First-principles data

crystal; space group; case; theory; remark; result; experiment
Sr3CaBr8; I4/mmm; +1.5% uniaxial strain along [001]; PET-MAD-S 1.6 (machine-learned potential); without LO-TO splitting; highest Γ-point phonon frequency 164 cm-1; -
In5GaAs3PSb2; P1; -; MACE-MPA-0+D3(BJ) (machine-learned potential); -; E_f -0.13 eV atom⁻¹; -
MgRh2NiC; P4/mmm; -; HISS; -; computed band gap Eg 0.00 eV; -
Al2In2N2PAs; Pmm2; +2% biaxial strain in the (100) plane; LDA; -; lowest ω_opt(Γ) (< 0 if imaginary) 84.52 cm-1; -
ScMoN3; Cmcm; -; PBEsol; -; "hole effective mass mh* harmonically averaged over directions 0.527 m_e; Hill shear modulus 67.96 GPa; VRH-averaged elastic modulus E 179.7 GPa; VRH Poisson's ratio 0.322; longitudinal wave velocity of the polycrystalline aggregate 7.104 km s⁻¹"; -
silica; Cc; +1.6% biaxial strain in the (010) plane; PBEsol; -; V/N 15.9 Å³/atom; unstrained SiO2 (Cc): volume 14.65 Å³/atom (diffraction)
rhombohedral LaAlO3; R-3c; +2.4% uniaxial strain along [1-100]; PET-OMat-S (machine-learned potential); -; V/N 11.3 Å³/atom; unstrained LaAlO3 (R-3c): volume 10.85 Å³/atom (diffraction)
CaTlInBr3Cl; Cm; -; optPBE-vdW; -; V/N 34.2 Å³/atom; -
MoVC2; P63/mmc; -; LDA; -; DOS within ~0.2 eV of EF 0.718 states/eV per atom; -
TaNb7; P4/mmm; on the lattice of TaW7; HSE06; -; computed band gap Eg 0.00 eV; -
CuNb2S5O; P1; -; r2SCAN-L; -; computed band gap Eg 0.00 eV; -
LaAuSe2; C2/m; -; r2SCAN; -; average distance from the Se site to its first coordination shell 2.417 Å; -
CaFeO2; P4/mmm; -; HSE06; -; magnetic moment 1.00 μB per atom; -
CO2; C2; -; MACE-MPA-0 (machine-learned potential); -; E_f -1.00 eV atom⁻¹; -
W3IrPt2; P4/mmm; -; r2SCAN; -; computed band gap Eg 0.00 eV; -
Y2Sc3In2N7; R3m; -3% biaxial strain in the (0001) plane; DD-PBE0; -; computed smallest direct gap 1.754 eV; -